First-principles data

According to BEEF-vdW, H4Mg10O18Si3 [Pnn2] has an incompressibility of 134 GPa. Experiment gives H4Mg10O18Si3 (superhydrous B, Pnnm) a bulk modulus of 153.83 GPa (Hill average of single-crystal elastic constants).

At the BEEF-vdW level, rutile GeO2 [P42/mnm] shows an incompressibility of 197 GPa. In experiments on GeO2 (P42/mnm), the bulk modulus is 258 GPa (rutile, K' fixed at 7).

According to PBE, alpha-Dy has an incompressibility of 40 GPa. Experimentally, it has a bulk modulus of 38.4 GPa (298 K, isothermal).

At the revPBE+D3 level, B6O [R-3m] shows an incompressibility of 233 GPa. In the lab, B6O (R-3m) shows a bulk modulus of 181 GPa.

At the r2SCAN level, Ba2YCu4O8 [Cmmm] shows an incompressibility of 117 GPa. Experiment gives Ba2YCu4O8 (Cmmm) a bulk modulus of 120 GPa (adiabatic).

At the r2SCAN, Reuss's bound at 300 K level, diaspore (AlHO2) shows an incompressibility of 146 GPa. In the lab, it shows a bulk modulus of 145.3 GPa (ultrasonics by Haussühl).

At the r2SCANh level, SrIn2As2 [P63/mmc] shows an incompressibility of 52 GPa.

According to RPBE, Li2GeO3 [Cmc21] has an incompressibility of 61 GPa.

At the r2SCAN+D3 level, AsFe2 [P4/nmm] shows an incompressibility of 111 GPa. In the lab, it shows a bulk modulus of 168.6 GPa (high-pressure synchrotron X-ray diffraction).

At the PBEsol, Reuss's bound at 300 K, on the crystal relaxed again in that level, zincblende GaP [F-43m] shows an incompressibility of 83 GPa. In the lab, it shows a bulk modulus of 88.7 GPa.

According to r2SCAN+rVV10, Reuss's bound, as under hydrostatic pressure, alunite (Al3H6KO14S2) has an incompressibility of 63 GPa.

According to HSEsol, zincblende InP [F-43m] has an incompressibility of 74 GPa. When it is measured, the bulk modulus is 71.1 GPa (zincblende, 300 K, derived from measured elastic constants, ultrasonic wave velocity).